Zr3Sn (Cmcm, No. 63); r²SCAN; calculated energy band gap: 0.00 eV; vs observed: Zr3Sn (A15, Pm-3n): band gap 0 eV (a metal, no gap)
Ag2In3Sn2 (C2/m, No. 12), (100) face, 8.3 Å thick film; HSEsol+SOC; calculated energy band gap: 0.00 eV
La5PAs4 (Immm, No. 71), (100) face, 6.5 Å thick film; HSE06; calculated energy band gap: 0.00 eV
Y3GeTe2 (Immm, No. 71), (100) face, 8.4 Å thick film; HSE06; calculated energy band gap: 0.00 eV
NaCNS (Pnma); HSE12s; calculated energy band gap: 5.38 eV
Fe4Rh5Cu (P4/mmm, No. 123), (101) face, 8.8 Å thick film; r2SCAN+rVV10; calculated energy band gap: 0.00 eV
SrCaIrPtSn4 (Amm2, No. 38); WC; calculated energy band gap: 0.00 eV
TiCu3O4 (Cm, No. 8), (010) face, 5.9 Å thick film; HSE06 (remark: doubtful: the gap is so narrow that the bands may be crossed or inverted); calculated energy band gap: 0.09 eV; vs observed: bulk TiCu3O4 (phase not stated): optical gap 2.15 eV ((Ahν)^1/2 plot, UV-Vis DRS Tauc plot)
Ti3NbRu4 (P4/mmm), (110) surface, 6.5 Å film; HSE06; calculated energy band gap: 0.00 eV
V4Cr5 (I4/mmm), (110) surface, 12.2 Å film; HISS; calculated energy band gap: 0.00 eV
Ti3InN (C2/m, No. 12); OFR2; calculated energy band gap: 0.00 eV
BaZnInGa2 (Imm2, No. 44), (100) face, 11.3 Å thick film; r²SCAN; calculated energy band gap: 0.00 eV
MgYbGa4 (P-6m2, No. 187), (11-20) face, 6.5 Å thick film; PBEsol; calculated energy band gap: 0.00 eV
Sc2CuGa3 (P3m1, No. 156), (11-20) face, 4.2 Å thick film; HSE06; calculated energy band gap: 0.00 eV
MnIr4 (I4/m), (110) surface, 12.7 Å film; HISS (remark: not the ground state); calculated energy band gap: 0.00 eV
TaZn8 (I4/mmm), (100) surface, 8.2 Å film; PBEsol; calculated energy band gap: 0.00 eV
La2Ir (P-3m1, No. 164), (10-10) face, 7.3 Å thick film; HSE06; calculated energy band gap: 0.00 eV
Co8Al (I4/mmm, No. 139), (001) face, 5.2 Å thick film; PBEsol+DMFT; calculated energy band gap: 0.00 eV
ZrP2O6F2 (P-3m1, No. 164), ultrathin sheet, layer count 2; r²SCAN; calculated energy band gap: 4.91 eV
CdHg2Se3 (Cc, No. 9), (010) face, 6.5 Å thick film; HISS; calculated energy band gap: 1.92 eV
Ruddlesden-Popper Sr2TiO4; LDA; calculated energy band gap: 1.99 eV; vs observed: band gap 3.52 eV (powder, 295 K, diffuse reflectance)
Ag4Al3 (C2/m, No. 12); optB86b-vdW; calculated energy band gap: 0.00 eV
Ge5Si (P21/m, No. 11), (001) face, slab thickness 9.7 Å, H-passivated; PBEsol; calculated energy band gap: 0.60 eV
TaPtSe3Te (Cm), sheet, 3 layers; HSE06+D3(BJ); calculated energy band gap: 0.00 eV